First-principles data

Measurements on BaCO3 (witherite, Pnma) find a refractive index of 1.6 (powder, pigment, direction-averaged). HSE06+BSE gives barium carbonate (BaCO₃) (space group Imm2) a lowest direct exciton binding energy of 2.217 eV and a n_BSE(589 nm) of 1.755. HSE06+BSE gives RbLiWO₄ (space group I4̄) (uniaxial [001] strain of -1.2%) a lowest direct exciton binding energy of 2.684 eV, a lowest dipole-allowed exciton energy of 4.004 eV and a n_BSE(589 nm) of 1.696. HSE06+BSE predicts that KC (space group Immm) has a lowest direct exciton binding energy of 1.736 eV, a lowest dipole-allowed exciton energy of 3.772 eV and a n_BSE(589 nm) of 1.751. HSE06+BSE predicts that SrTiP2O8 (space group C2/m) has a lowest direct exciton binding energy of 1.158 eV, a lowest dipole-allowed exciton energy of 3.402 eV and a n_BSE(589 nm) of 1.942. HSE06+BSE gives Rb₂TaSCl₅ (space group I4mm) a lowest direct exciton binding energy of 1.875 eV and a lowest dipole-allowed exciton energy of 2.366 eV. G0W0+BSE gives AgCaAsS4 (space group I-4) a lowest direct exciton binding energy of 0.587 eV, a lowest dipole-allowed exciton energy of 2.918 eV and a n_BSE(589 nm) of 2.528. When unstrained BN (F-43m) is measured, the refractive index is 2.1 (300 K, infrared). When unstrained BN (hexagonal, P63/mmc) is measured, the exciton binding energy is 130 meV. HSE06+BSE predicts that r-boron nitride (-1.5% equibiaxial strain in (0001)) has a lowest direct exciton binding energy of 0.844 eV, a lowest dipole-allowed exciton energy of 5.308 eV and a n_BSE(589 nm) of 2.187. HSE06+BSE gives GaAlB₃N₅ (space group R3m) (external pressure of 5 GPa) a lowest direct exciton binding energy of 0.499 eV, a lowest dipole-allowed exciton energy of 4.161 eV and a n_BSE(589 nm) of 2.182. As measured, BiVO4 (phase not stated) has a refractive index of 2.45 (single crystal, at 670 nm, mean refractive index). G0W0+BSE predicts that tetragonal scheelite BiVO4 (space group I41/a) has a lowest direct exciton binding energy of 0.311 eV, a lowest dipole-allowed exciton energy of 3.172 eV and a n_BSE(589 nm) of 2.695. HSE06+BSE gives scandium orthoaluminate (ScAlO₃) (space group R3̄) a lowest direct exciton binding energy of 0.946 eV, a lowest dipole-allowed exciton energy of 5.509 eV and a n_BSE(589 nm) of 2.039. Measurements on MgO (Fm-3m) find a refractive index of 1.7227 (polycrystal, at 1000 nm, 293 K). Measurements on MgO (rocksalt, Fm-3m) find an exciton binding energy of 145 meV. HSE06+BSE predicts that MgO (space group I4/m) has a lowest direct exciton binding energy of 0.727 eV, a lowest dipole-allowed exciton energy of 4.263 eV and a n_BSE(589 nm) of 1.715. HSE06+BSE gives BaHfAs₂O₈ (space group P3̄) a lowest direct exciton binding energy of 1.142 eV, a lowest dipole-allowed exciton energy of 4.956 eV and a n_BSE(589 nm) of 1.864.